Calculated properties

Formula, Space group, experimental value, Theory, Atomic volume [Å³ per atom]
Li2AgF4, P21/c, -, r2SCAN, 12
tetragonal LiScGeO4, P4_122, -, r2SCAN, 11
rhombohedral Rb3Au3PbTe, R3m, -, r²SCAN+rVV10, 33
FePd2O6, P3, -, r²SCAN+U, 10
hexagonal CsTiBO4, P6_3mc, -, r2SCAN, 15
cubic BeAl2O4, Fd-3m, BeAl2O4 (Pnma): volume 8.14 Å³/atom (diffraction), PBE, 8
hexagonal BaI2, P-62m, BaI2 (Pnma): volume 42.18 Å³/atom (diffraction), r²SCAN+rVV10, 41
Ruddlesden-Popper Sr2CoO4, -, -, r2SCAN, 13
KAlS2, Cmc21, -, HSEsol, 25
hexagonal Na6MgSeS3, P6_3mc, -, r2SCAN, 23
tetragonal La2PtO2, I4/mmm, -, HSE06, 20
tetragonal Rb2HfF6, I4/m, Rb2HfF6 (P-3m1): volume 17.43 Å³/atom (diffraction), HSE06, 23
hexagonal Ta5Si4, P6/mmm, -, r2SCAN, 15
tetragonal LaOs2B2C, I4/mmm, -, PBE, 13
tetragonal K2Sr(O2)2, P-4m2, -, r2SCAN, 16
CdTc2Te3, I-4m2, -, r²SCAN+rVV10, 28